First-principles data

[HISS] intermetallic HfFe₅ (F4̄3m, no. 216), pressure: 5 GPa: calculated band gap = 0.00 eV
[HISS] V2Nb2CN3 (Amm2): calculated band gap = 0.00 eV
[LAK] titanium arsenide TiAs (P6₃/mmc, no. 194), [112̄0] axis strained uniaxially by +4.5%: calculated band gap = 0.00 eV
[HSE] scandium titanium nitride Sc₂TiN₃ (I4/mmm, no. 139): calculated band gap = 0.00 eV
[WC] magnesium indium zinc fluoride MgIn₂ZnF₆ (Fm3̄m, no. 225): calculated band gap = 2.68 eV
[evGW0@PBEsol] Pb₄SrSe₂S₃ (Immm, no. 71): calculated band gap = 1.37 eV
[WC] intermetallic Ti₂Ru (P4/mmm, no. 123): calculated band gap = 0.00 eV
[HSE] ZnBaOSe (P6₃mc, no. 186): calculated band gap = 3.09 eV
[r²SCAN] strontium platinum phosphide Sr₂PtP (Amm2, no. 38): calculated band gap = 0.00 eV
[HSE] GaB₃Sb₃As (Pmm2, no. 25): calculated band gap = 0.91 eV
[r²SCAN] lanthanum copper gallium antimonide La₂CuGaSb (P4/mmm, no. 123): calculated band gap = 0.00 eV
[PBEsol+DMFT] intermetallic TiCrNiAl (F4̄3m, no. 216), [001] axis strained uniaxially by +1.2%: calculated band gap = 0.00 eV
[DSH] strontium platinum hydride SrPtH₂ (R3̄m, no. 166), in the unit cell of BaPtH₂: calculated band gap = 2.58 eV
[HSE] Ta4W2Mo3 (P-3m1): calculated band gap = 0.00 eV
[HSE] Ca2ICl3 (Cm): calculated band gap = 5.32 eV
[LDA] 2H-MoTe₂ (P6₃/mmc, no. 194), uniaxially strained by -1.5% along [0001], zero transverse strain: calculated band gap = 0.51 eV [experiment: unstrained MoTe2 (2H, P63/mmc): band gap 1.0 eV]
[GGA-PBEsol] TaGeSi (F222, no. 22): calculated band gap = 0.00 eV [experiment: TaGeSi (phase not stated): band gap 0 eV (metallic, no gap)]
[HSE] lutetium scandium indium nitride LuSc₂In₂N₅ (Imm2, no. 44): calculated band gap = 2.31 eV
[HSE12s] In₂AgAsTe₂ (I4̄m2, no. 119): calculated band gap = 0.58 eV
[HSE] intermetallic Sc₃MoRu₄ (P4/mmm, no. 123): calculated band gap = 0.00 eV
[HSE] BeCN2 (I-4m2), -1% uniaxial strain along [001]: calculated band gap = 5.06 eV
[PBEsol+DMFT] MnBaSO (P2₁/m, no. 11), in the unit cell of BaCoSO: calculated band gap = 2.85 eV
[r²SCAN] tin selenide Sn₂Se₃ (R3̄m, no. 166): calculated band gap = 0.00 eV
[r²SCAN] CdB₂SiO₆ (R3̄, no. 148): calculated band gap = 4.95 eV